Simulation summary

Al5Sb3Te3 (space group Pmm2)
functional: HSE06 hybrid DFT
volume: 31 Å³/atom

CaMnO3 (space group Pnma)
functional: HSE06 hybrid DFT
calculated band gap: 2.6 eV
expt.: optical gap 1.55 eV (at room temperature, from the onset of optical conductivity)

SbAs3Te6 (10-2) (space group P2_1/m)
functional: r2SCAN+D4
ionization energy: 4.8 eV

B2 TlCl (211)
functional: r2SCAN meta-GGA
surface energy: 0.2 J/m2

Dy3GaO6 (space group Cmc2_1)
functional: HSE06 hybrid DFT
remark: 4f levels left out
calculated least direct gap: 5.47 eV

Cu2BeSnS4 (space group I-4)
functional: BSE on r2SCAN
linear dichroism of the Be K edge: 4.37 Mb
depth of the Be K edge's first peak under the conduction band by the Bethe-Salpeter equation: -1.4 eV

CuGeAsS (space group Pca2_1)
functional: r2SCAN+rVV10
bulk modulus: 79 GPa

CdAl4Sb4S (space group R3m)
functional: r2SCAN+rVV10
formation energy: -0.4 eV/atom